Simulation summary

Ga1 La1 Mg1 Zn2 [I-4m2] by GGA-PBEsol => average volume per atom 20.3 Å^3/atom
Ba2SrMg2As4 [C2/m] by PET-OMAD-S (machine-learned potential) => average volume per atom 27.7 Å^3/atom
Al5Sb3As2 [Cm] by r²SCAN => average volume per atom 26.7 Å^3/atom
T′-La2CuO4 [I4/mmm], +2% biaxial strain in the (110) plane by r²SCAN => average volume per atom 14.8 Å^3/atom [experiment: unstrained La2CuO4 (Cmce): volume 13.63 Å³/atom (diffraction)]
F4 In1 La1 [C2/c] by GGA-PBEsol => average volume per atom 20.9 Å^3/atom
AlBP2 [P-4m2], at 4 GPa by LDA => average volume per atom 14.9 Å^3/atom
F1 La1 Te1 [P-6m2] by PET-MAD-S 1.6 (machine-learned potential) => average volume per atom 24.3 Å^3/atom
MgNbVO2F8 [Cm] by HSE06+D3(BJ) => average volume per atom 14.8 Å^3/atom
Pd1 Pt1 Ru2 [P4/mmm] by LDA => average volume per atom 13.8 Å^3/atom
cubic antiperovskite La3AlN by HSE => average volume per atom 26.5 Å^3/atom
Hf1 Li2 [P6/mmm] by rSCAN => average volume per atom 19.0 Å^3/atom
ordered AgZnAl0.5Ga0.5Te3 [P1], under 3 GPa by HSE => average volume per atom 28.6 Å^3/atom
Al1 Ba1 Sc1 [P4/nmm] by SevenNet-l3i5 (machine-learned potential) (remark: doubtful: it relaxed to a cell whose proportions differ from the given one's by over 8%) => average volume per atom 33.5 Å^3/atom
LT-ZrMo2O8, -0.8% (001) biaxial strain by r²SCAN => average volume per atom 17.9 Å^3/atom [experiment: unstrained ZrMo2O8 (Pmn21): volume 17.87 Å³/atom (diffraction)]
Mn1 Pt1 Zr1 [P4/nmm] by MS1 (remark: not the ground state) => average volume per atom 17.6 Å^3/atom
Fe3Cu4Ga [P4/mmm] by r²SCAN => average volume per atom 12.0 Å^3/atom